Calculated properties

Formula & Symmetry & System & Method & Cell volume per atom [Å³/atom] & lab value \\
\hline
tetragonal NOClF4 & I4cm, tetragonal & - & vdW-DF2 & 15 & - \\
monoclinic Cu2Ga2Se3S & C2, monoclinic & pressure: 4 GPa & GGA-PBEsol & 20 & - \\
WVSi2C4 & P3m1 & - & HISS & 11 & - \\
Li2PtO3 & C2/m & - & PET-OMAD-S (machine-learned potential) & 9 & - \\
orthorhombic V5Pt & Cmmm, orthorhombic & - & GGA-PBEsol & 13 & - \\
monoclinic RbGaCl3 & C2/m, monoclinic & - & LDA & 28 & - \\
cubic HgTe & F-43m, cubic & -0.5% strain applied along the [110] axis & Stillinger-Weber (force field) & 34 & unstrained HgTe (F-43m): volume = 33.70 Å³/atom (diffraction) \\
tetragonal ordered Mg0.5Zn0.5S & I-42d, tetragonal & pressure: 1 GPa & MACE-MPA-0 (machine-learned potential) & 21 & - \\
rhombohedral Ca2LaTaO6 & R-3, rhombohedral & - & SevenNet-0 (machine-learned potential) & 15 & - \\
trigonal Be3Hg2ZnS6 & P3m1, trigonal & under biaxial strain of -2.4% in the (0001) plane & sX-LDA & 18 & - \\
Co4PtAl5 & P4/mmm & - & HSE & 12 & - \\
orthorhombic Na2PdS2 & Immm, orthorhombic & - & r²SCAN+D3(BJ) & 19 & - \\
tetragonal Na2ScBO4 & I-4, tetragonal & - & SevenNet-0 (machine-learned potential) & 12 & - \\
MgScIrPt & F-43m & - & PET-MAD-S 1.6 (machine-learned potential) & 16 & - \\
trigonal ZrSiC2 & P3m1, trigonal & - & GGA-PBEsol & 13 & - \\
cubic Ir2CuPt & Fm-3m, cubic & - & PET-OMat-S (machine-learned potential) & 14 & - \\
geikielite (MgTiO3) & - & -1.5% strain applied along the [0001] axis & rigid-ion Morse (force field) & 10 & unstrained MgTiO3 (R-3): volume = 10.26 Å³/atom (diffraction) \\
monoclinic SrAl2O4 & C2, monoclinic & - & LDA & 13 & SrAl2O4 (P21): volume = 13.71 Å³/atom (diffraction) \\
half-Heusler HfPtGe & - & +2.4% strain applied along the [001] axis & LDA & 19 & - \\
cubic ordered Al0.25In0.75N & Pm-3m, cubic & - & LDA & 12 & - \\
rhombohedral Cd4Zn3S5Te2 & R3m, rhombohedral & - & HISS & 25 & - \\
monoclinic Bi4P2Se3S & Cm, monoclinic & - & r²SCAN & 27 & - \\
tetragonal Cs3Ag2I & P4/mmm, tetragonal & - & AM05 & 45 & - \\
tetragonal Mg2CdZnS4 & P-42m, tetragonal & - & LDA & 21 & - \\
trigonal Mg3Cd3Se2Te4 & P3m1, trigonal & - & AM05+U & 32 & - \\
cubic Fe3Al & Fm-3m, cubic & - & EAM (force field) & 13 & - \\
cubic VAu7 & Fm-3m, cubic & - & vdW-DF-cx & 17 & - \\
rhombohedral BiScSeTe2 & R-3m, rhombohedral & - & optPBE-vdW & 32 & - \\
orthorhombic Y3GaInN5 & Imm2, orthorhombic & - & PET-OMat-S+D3(BJ) (machine-learned potential) & 13 & - \\
tetragonal ZrTiMo & I4mm, tetragonal & - & r²SCAN-L & 18 & - \\
V5Pd & Cmmm & at 3 GPa & r²SCAN & 13 & - \\
tetragonal Hf4RhIn & P4/mmm, tetragonal & under biaxial strain of -2.4% in the (001) plane & HSE & 21 & - \\